Computed values

Q: What does HSE06@PBE give for ferroelectric lithium metaniobate?
A: The calculated E_g is 5.46 eV.
Experimentally, it has a band gap of 4.19 eV (ultraviolet reflectivity).

Q: What does PBE0 give for Al₅BP₆ (P31m, No. 157)?
A: The calculated E_g is 2.79 eV.

Q: What does PBE0@PBE give for KNa₂SbS₄ (I4̄2m, No. 121)?
A: The calculated E_g is 3.88 eV.

Q: What does r2SCAN give for titanium orthosilicate (TiSiO₄) (C2/m, No. 12)?
A: The calculated E_g is 2.99 eV.

Task: estimate the optB86b-vdW result for the (112̄0) TiCrC₂ surface (R3̄m, No. 166) (slab thickness = 8.8 Å) (remark: doubtful).
Answer: calculated E_g 0.00 eV

Q: What does HSE06 give for a 2D form of ordered Cd₀.₅Mg₀.₅Cl₂?
A: The calculated E_g is 5.62 eV.

Task: estimate the PW91 result for rocksalt caesium chloride.
Answer: calculated E_g 5.05 eV
Experimentally, CsCl (Pm-3m) has a band gap of 8.2 eV.

Task: estimate the PBE+U result for the (100) ordered Zr₀.₅Ti₀.₅O₂ surface (C2/m, No. 12) (slab thickness = 10.1 Å).
Answer: calculated E_g 2.22 eV
In experiments on bulk Zr0.5Ti0.5O2 (alloy, Pbcn), the band gap is 3.65 eV (diffuse reflectance at room temperature).